DFT results

At the GFN1-xTB (tight binding) level, trigonal GeSn₁₁ [P31m] (+3% shear strain between [0001] and [1-100]) shows an energy relative to the unstrained cell of 1.600 meV/atom and a shear stress of 0.504 GPa. According to DFT-PBEsol, tetragonal Sn₃Ag₄Ba₂P [P-4m2] (+3% shear strain between [110] and [001]) has a density of states within about 0.2 eV of the Fermi level of 0.439 states/eV per atom, an energy relative to the unstrained cell of 1.260 meV/atom and a shear stress of 0.594 GPa. At the SevenNet-0 (machine-learned potential) level, tetragonal CdBaAsF [P4/nmm] (remark: without LO-TO splitting) shows a top optical phonon of 249 cm-1. According to hybrid DFT (HSE06), simple cubic barium bismuthate (at 1.5 GPa) has a calculated band gap of 0.00 eV. According to hybrid DFT (HSE06), orthorhombic WV₂Si₆ [C222] (remark: without LO-TO splitting) has a top optical phonon of 471 cm-1. According to hybrid DFT (HSE06), monoclinic NiPdGe₂ [P2₁/m] has a volume of 14.6 Å³/atom. At the DFT (r2SCAN) level, orthorhombic NbAu₃Te₄ [Ima2] shows a density of 8.747 g/cm³, a mean distance to the nearest neighbour of 2.711 Å, a lattice constant a of 8.266 Å, a lattice constant b of 8.430 Å and a lattice constant c of 13.01 Å. According to DFT-PBEsol, rhombohedral CuV₃Ti₂ [R-3m] has a bulk modulus of 165 GPa. At the MACE-MPA-0 (machine-learned potential) level, monoclinic Bi₄Mg₂Sr₃ [C2/m] shows a shear modulus (Hill average) of 15.97 GPa, a Young's modulus (Hill average) of 40.53 GPa, a Poisson's ratio (Hill average) of 0.269, a longitudinal speed of sound in a polycrystal of 2.864 km/s, a transverse speed of sound in a polycrystal of 1.609 km/s and an elastic Debye temperature of 164.0 K. At the PET-OMAD-S (machine-learned potential) level, tetragonal Cd₂Os₂LaC [P4/mmm] shows a shear modulus (Hill average) of 80.37 GPa, a Young's modulus (Hill average) of 206.2 GPa, an elastic constant C11 of 333.1 GPa, an elastic constant C12 of 109.3 GPa, an elastic constant C13 of 96.54 GPa and an elastic constant C33 of 199.6 GPa. According to DFT (r2SCAN), rhombohedral CsICl₆ [R-3] (-4.5% biaxial strain in the (0001) plane) (remark: doubtful: two programs disagree under PBEsol) has a hole mass (harmonic mean over directions) of 4.533 m_e and an energy relative to the unstrained cell of 13.30 meV/atom. According to DFT (r2SCAN), trigonal TaTiScO₆ [P-31c] has a calculated band gap of 3.41 eV. According to PET-OMat-S (machine-learned potential), tetragonal Al₆CuPt [P4/mmm] has a volume of 15.3 Å³/atom. According to SCAN0, tetragonal ordered BeS₀.₅Te₀.₅ [I-42d] has a calculated band gap of 3.83 eV. According to HISS, CoPtNi2Cu4 [I4mm] has a calculated band gap of 0.00 eV. According to PET-MAD-S 1.6 (machine-learned potential), hexagonal Al₆CuZnLa₆Si₄ [P-62m] (remark: without LO-TO splitting) has a top optical phonon of 274 cm-1. At the B3LYP level, triclinic Li₂MgSiS₄ [P1] shows an onset of strong absorption (10 per μm) of 5.178 eV, a reflectance at 589 nm of 13.04 %, a refractive index at 589 nm of 2.130, an extinction coefficient at 589 nm of 0.000, a refractive index at 193 nm of 2.958 and an extinction coefficient at 193 nm of 0.907. At the DFT (r2SCAN) level, trigonal Hg₂Cd₂SeTe₃ [P3m1] shows a shear modulus (Hill average) of 12.98 GPa, a Young's modulus (Hill average) of 35.29 GPa, an elastic constant C11 of 59.53 GPa, an elastic constant C12 of 35.97 GPa, an elastic constant C13 of 28.30 GPa and an elastic constant C33 of 72.06 GPa. At the HLE17 level, LaFCl2 [P63/mmc] (remark: doubtful) shows a calculated band gap of 2.23 eV. According to DFT-PBEsol, tetragonal PtRu₄V₅ [P4/mmm] has a reflectance at 589 nm of 64.75 %, a refractive index at 589 nm of 4.785, an extinction coefficient at 589 nm of 4.564, a refractive index at 193 nm of 0.845 and an extinction coefficient at 193 nm of 2.647. At the optB88-vdW level, monoclinic SnCdCs₂TeSe₃ [Cm] (on the lattice of Cs2ZnSnTeSe3) shows a hole mass (harmonic mean over directions) of 0.591 m_e. According to HLE17, tetragonal CuAlTe₂ (copper aluminum ditelluride) [P4₂/m] has a mean electron mass of 0.66 m_e. At the HSE12s level, rhombohedral CuNa₅As₂ [R-3m] shows a calculated smallest direct gap of 1.198 eV. At the PBEsol+DMFT level, cubic Co₇Fe [Fm-3m] (-1% biaxial strain in the (001) plane) shows a largest lasting moment of a d shell in the paramagnet of 1.653 μB, a largest instantaneous moment of a d shell of 2.295 μB and a mass enhancement of the quasiparticles of 2.250. According to N12, monoclinic PbSrBa₂Te₄ [P2/m] has a calculated smallest direct gap of 1.857 eV. According to DFT (LDA), NaFeF3 [Cmcm] (-2% uniaxial strain along [010]) has a density of states within about 0.2 eV of the Fermi level of 0.738 states/eV per atom, a spin polarisation near the Fermi level of -100 %, a largest spin moment on one atom of 3.592 μB, an energy relative to the unstrained cell of 1.175 meV/atom and a uniaxial stress, positive in tension of -1.267 GPa. As measured, unstrained NaFeF3 (Pnma) has an ordered moment of 4.246 μB (for Fe, 2 K, neutron powder diffraction). According to MACE-MPA-0 (machine-learned potential), monoclinic NiCo₂Fe₃Mn₆ [Cm] (Cm order with 33% unlike pairs) has an energy relative to the Cm order with 67% unlike pairs of 1.145 meV/atom. According to hybrid DFT (HSE06), monoclinic Ag₂BaGeSSe₃ [Cm] has a shortest distance from Ge to its first shell of neighbours of 2.213 Å and a longest distance from Ge to its first shell of neighbours of 2.356 Å. According to SevenNet-0 (machine-learned potential), Y2ScRu9 [R-3m] has an elastic constant C44 of 18.50 GPa, a Poisson's ratio (Hill average) of 0.435, a longitudinal speed of sound in a polycrystal of 5.149 km/s, a transverse speed of sound in a polycrystal of 1.742 km/s and an elastic Debye temperature of 229.3 K. At the MACE-MPA-0 (machine-learned potential) level, orthorhombic HfAg₂Rb₂O₄ [C222] shows a volume of 22.6 Å³/atom. According to DFT (r2SCAN), rhombohedral In₃Ga₄P₅As₂ [R3m] (-3% biaxial strain in the (0001) plane) has an energy relative to the unstrained cell of 21.95 meV/atom and a mean in-plane stress, positive in tension of -5.258 GPa. At the DFT-PBEsol level, orthorhombic Pd₄W₃V₅ [Imm2] shows a shear modulus (Hill average) of 69.98 GPa, a Young's modulus (Hill average) of 190.7 GPa, an energy relative to the I4mm order with 50% unlike pairs of -75.53 meV/atom, a Poisson's ratio (Hill average) of 0.362, a longitudinal speed of sound in a polycrystal of 5.208 km/s and a transverse speed of sound in a polycrystal of 2.419 km/s.